Simulation summary

Task: estimate the AM05 result for TiPd (space group P4/nmm) (with the lattice vectors of TiAu).
Answer: calculated band gap 0.00 eV

Task: estimate the HSE06+D3 result for C<sub>10</sub>H<sub>8</sub>N<sub>2</sub>S<sub>2</sub> (space group P2<sub>1</sub>/c) (under an applied pressure of 2 GPa).
Answer: calculated band gap 3.48 eV

Q: What does B1WC give for V2CoIrSi2 (space group P-4m2) (+1% uniaxial strain along [110])?
A: The calculated band gap is 1.13 eV.

Q: What does GLLB-SC give for InGa2AlAs4 (space group Pm)?
A: The calculated band gap is 0.70 eV.

Task: estimate the GW (G0W0@r2SCAN) result for vacancy-ordered double perovskite Cs2PtCl6 (space group Fm-3m).
Answer: calculated band gap 4.55 eV
When Cs2PtCl6 (Fm-3m) is measured, the optical gap is 2.16 eV (powder).

Task: estimate the optB86b-vdW result for Pb2MgSnS4 (space group R-3m).
Answer: calculated band gap 0.18 eV

Q: What does DFT-r2SCAN give for In<sub>4</sub>NPSb<sub>2</sub> (space group P3m1)?
A: The calculated band gap is 0.00 eV.

Q: What does LDA+SOC give for Cu<sub>2</sub>CoAl<sub>3</sub> (space group P4/mmm)?
A: The calculated band gap is 0.00 eV.